First-principles data

## ordered Na0.6Li0.4I0.6Br0.4 (No. 139)
r2SCAN+rVV10 results
formation energy: -1.54 eV/atom

## NpAuGa (No. 194)
DFT-r2SCAN results
formation energy: -0.61 eV/atom

## AcNiGa2 (No. 65)
DFT-r2SCAN results
formation energy: -0.59 eV/atom

## Sr2NiH4 (Pmmn)
DFT-r2SCAN results
formation energy: -0.53 eV/atom

## As2S3 (C2/m)
r2SCAN+rVV10 results
formation energy: -0.11 eV/atom
experiment: As2S3 (P21/c): formation enthalpy -92 kJ/mol (with the value derived for the crystal, at 298 K, by fluorine combustion calorimetry)

## Y3FeSi3 (C2/m)
DFT-r2SCAN results
formation energy: -0.75 eV/atom

## W2Rh2Pt (No. 15)
DFT-r2SCAN results
formation energy: -0.17 eV/atom

## MgHfZn2 (No. 123)
DFT-r2SCAN results
formation energy: -0.19 eV/atom

## KUGeO5 (No. 15)
r2SCAN+U results
formation energy: -2.71 eV/atom

## Ca2Pd2Si (No. 43)
DFT-r2SCAN results
formation energy: -0.83 eV/atom

## Ca2IrAuN (No. 123)
DFT-r2SCAN results
formation energy: -0.83 eV/atom

## K6InF12 (R-3)
DFT-r2SCAN results
formation energy: -2.51 eV/atom

## Zn4Si2O7(OH)2·H2O (No. 44)
DFT-r2SCAN results
formation energy: -1.88 eV/atom
experiment: formation enthalpy -3865 kJ/mol for Zn4Si2H4O10 (298.15 K, melt solution calorimetry)

## CdPaTaO6 (No. 163)
DFT-r2SCAN results
formation energy: -2.94 eV/atom

## MgFe2O(PO4)2 (No. 62)
r2SCAN+U results
formation energy: -2.33 eV/atom

## LaRhPdSb2 (No. 129)
DFT-r2SCAN results
formation energy: -0.99 eV/atom